{"formula": "cesium sodium indium hydride (Cs2NaInH6)", "sg": "Fm-3m", "xc": "evGW@r2SCAN", "calculated lowest direct bandgap [eV]": 4.178}
{"formula": "magnesium mercury zinc sulfide (MgHgZn3S5)", "sg": "R3m", "case": "lattice parameters set to CdHgZn3S5 values", "xc": "DD-r2SCANH+SOC", "calculated lowest direct bandgap [eV]": 2.386}
{"formula": "beryllium cadmium mercury sulfide (BeCdHgS3)", "sg": "P3m1", "xc": "HSE06", "calculated lowest direct bandgap [eV]": 1.904}
{"formula": "magnesium zinc indium oxide (MgZnIn4O8)", "sg": "F-43m", "xc": "HSE06", "calculated lowest direct bandgap [eV]": 3.247}
{"formula": "TlIn3H4Se4", "sg": "P1", "case": "on the lattice of TlIn3H4S4", "xc": "HISS", "calculated lowest direct bandgap [eV]": 2.770}
{"formula": "InGa4P2As3", "sg": "I-4m2", "xc": "HSE06", "calculated lowest direct bandgap [eV]": 1.509}
{"formula": "MgTe", "sg": "R-3m", "case": "+2% uniaxial strain along [11-20]", "xc": "TASK", "calculated lowest direct bandgap [eV]": 4.054, "measured": "unstrained MgTe (F-43m): band gap = 3.67 eV (2 K)"}
{"formula": "barium zirconium nitride (BaZrN2)", "sg": "P4/nmm", "xc": "HSE06", "calculated lowest direct bandgap [eV]": 2.093, "measured": "smallest direct gap = 1.99 eV (298 K, diffuse reflectance)"}
{"formula": "scheelite-type LuVO4", "sg": "I41/a", "case": "+2.4% biaxial strain in the (110) plane", "xc": "r²SCAN", "calculated lowest direct bandgap [eV]": 2.841, "measured": "unstrained LuVO4 (I41/amd): band gap = 3.8 eV (single crystal)"}
{"formula": "B5P3Sb2", "sg": "R3m", "xc": "optB86b-vdW", "calculated lowest direct bandgap [eV]": 1.152}
{"formula": "La2O2BrI", "sg": "P4mm", "xc": "DD-r2SCANH", "calculated lowest direct bandgap [eV]": 5.458}
{"formula": "In2B2AsP3", "sg": "Pm", "xc": "r2SCAN+SOC", "calculated lowest direct bandgap [eV]": 0.386}
{"formula": "aluminum niobate (AlNbO4)", "sg": "Cmmm", "xc": "r²SCAN", "calculated lowest direct bandgap [eV]": 1.891}
{"formula": "NaSr2AcTe2Se2", "sg": "P2/m", "case": "+3% axial strain along [010] at fixed cross-section", "xc": "r²SCAN", "calculated lowest direct bandgap [eV]": 1.781}
{"formula": "potassium silver thorium sulfide (K2Ag2ThS4)", "sg": "C2/m", "xc": "PBEsol", "calculated lowest direct bandgap [eV]": 1.449}
{"formula": "ZrTiSi2O8", "sg": "C222", "xc": "r²SCAN", "calculated lowest direct bandgap [eV]": 2.695}
{"formula": "potassium lithium phosphide (KLi2P)", "sg": "R-3m", "xc": "HSE06", "calculated lowest direct bandgap [eV]": 1.315, "direction-averaged hole mass m_h (harmonic mean) [m_e]": 0.463}
{"formula": "MgSiP2O8", "sg": "C2/m", "xc": "r2SCAN+rVV10", "calculated lowest direct bandgap [eV]": 5.994}
{"formula": "yttrium scandium indium nitride (YScInN3)", "sg": "P3m1", "case": "-1.5% biaxial strain parallel to (10-10)", "xc": "r²SCAN", "calculated lowest direct bandgap [eV]": 2.351}
{"formula": "yttrium gold sulfide (YAuS2)", "sg": "C2/m", "case": "lattice parameters set to YAuSe2 values", "xc": "evGW0@PBEsol", "calculated lowest direct bandgap [eV]": 3.954}
{"formula": "sodium lithium strontium telluride (NaLi3Sr2Te4)", "sg": "Cm", "xc": "PBEsol", "calculated lowest direct bandgap [eV]": 2.505}
{"formula": "Cu2SiS3", "sg": "Cmc2_1", "case": "uniaxial strain ∥ [100]: -2%", "xc": "SG4", "calculated lowest direct bandgap [eV]": 1.417, "measured": "unstrained Cu2SiS3 (Cc): band gap = 2.56 eV (powder)"}
{"formula": "YSeO3F", "sg": "P2_1/m", "xc": "PBEsol", "calculated lowest direct bandgap [eV]": 3.994}
{"formula": "CuCNSe", "sg": "P63mc", "case": "on the lattice of CuCNS", "xc": "HSE06", "calculated lowest direct bandgap [eV]": 3.121}